First-principles data

Q: What does DFT (r2SCAN) give for platinum mercury telluride (Pt2HgTe3) (P-3m1) (-1% biaxial strain in the (0001) plane)?
A: The V/N is 25.2 Å3/atom.

Task: estimate the Buckingham (force field) result for TiO2(B) (C2/m) (-2% uniaxial strain along [010]).
Answer: V/N 11.8 Å3/atom
Measurements on unstrained TiO2 (P42/mnm) find a volume of 10.38 Å³/atom (diffraction).

Task: estimate the DFT (PBEsol) result for gallium aluminum nitride (Ga2AlN3) (Cm) (-1.5% biaxial strain in the (001) plane).
Answer: V/N 10.9 Å3/atom

Task: estimate the DFT (PBE) result for Pb6S3SeTe2 (C2/m) (-0.5% biaxial strain in the (100) plane).
Answer: V/N 30.0 Å3/atom

Q: What does MACE-MPA-0 (machine-learned potential) give for SiSn (P6_3mc)?
A: The V/N is 27.4 Å3/atom.

Q: What does DFT-LDA give for Be2Ta3 (P4/mbm)?
A: The V/N is 13.5 Å3/atom.

Q: What does DFT-LDA give for titanium tantalum niobium nitride (TiTaNbN3) (Imm2) (+1.2% biaxial strain in the (010) plane)?
A: The V/N is 10.2 Å3/atom.

Q: What does LAK give for zirconium ruthenium nitride (Zr4Ru2N) (Fd-3m) (at 8 GPa)?
A: The V/N is 16.8 Å3/atom.

Q: What does PET-MAD-S 1.6 (machine-learned potential) give for thallium lead tin iodide (Tl2PbSnI6) (P4/mmm)?
A: The V/N is 47.9 Å3/atom.

Q: What does DFT (PBE) give for TiMo (Cmmm)?
A: The V/N is 15.9 Å3/atom.

Task: estimate the DFT (PBE) result for GeSi2O6 (C222) (+3% uniaxial strain along [010]).
Answer: V/N 15.0 Å3/atom

Q: What does CHGNet 0.3.0 (machine-learned potential) give for the Mo-Ti-Ag-Al compound MoTiAgAl6 (P2) (at 7.5 GPa)?
A: The V/N is 15.1 Å3/atom.

Task: estimate the DFT (PBEsol) result for InAl5N2As4 (Pmm2).
Answer: V/N 18.6 Å3/atom

Task: estimate the SCAN result for the Rh-Pd compound RhPd (P4/mmm).
Answer: V/N 14.1 Å3/atom

Q: What does PET-OMat-S (machine-learned potential) give for the Fe-Ni-Pt compound FeNi2Pt (Pmmm)?
A: The V/N is 12.4 Å3/atom.

Task: estimate the r2SCAN+rVV10 result for barium lead tin oxide (BaPbSn2O6) (P4/mmm).
Answer: V/N 13.7 Å3/atom

Q: What does SCAN give for hafnium tin oxide (HfSnO4) (P-4m2)?
A: The V/N is 11.1 Å3/atom.

Q: What does SevenNet-0 (machine-learned potential) give for cubic BaZrO3 (Pm-3m) (started as R3m)?
A: The V/N is 15.4 Å3/atom.
In the lab, it shows a volume of 14.73 Å³/atom (diffraction).

Task: estimate the GFN1-xTB (tight binding) result for W2SSe3 (C2/m) (+2% biaxial strain in the (100) plane).
Answer: V/N 19.0 Å3/atom

Q: What does DFT-LDA give for indium sulfide (InS) (R3m)?
A: The V/N is 24.6 Å3/atom.
In the lab, InS (Pnnm) shows a volume of 23.29 Å³/atom (diffraction).

Task: estimate the DFT (r2SCAN) result for MnFePt6 (P4/mmm).
Answer: V/N 14.9 Å3/atom

Task: estimate the DFT (PBEsol) result for barium strontium tantalum oxide (Ba3SrTa2O9) (P-3m1).
Answer: V/N 15.4 Å3/atom
Experimentally, Ba3SrTa2O9 (P63/mmc) has a volume of 16.34 Å³/atom (diffraction).

Task: estimate the MACE-MPA-0 (machine-learned potential) result for Sn3SiS8 (Immm).
Answer: V/N 22.6 Å3/atom

Q: What does DFT (r2SCAN) give for hafnium titanium silicide (HfTiSi2) (Cmmm)?
A: The V/N is 15.9 Å3/atom.